First-principles data

Crystal  Symmetry  Method  Volume per atom [A^3/atom]  observed
L21 NbCo2Al  -  WC  12.9  -
cubic CaSiO3 perovskite  Pm-3m  LDA  8.8  CaSiO3 (P-1): volume 13.26 Å³/atom (diffraction)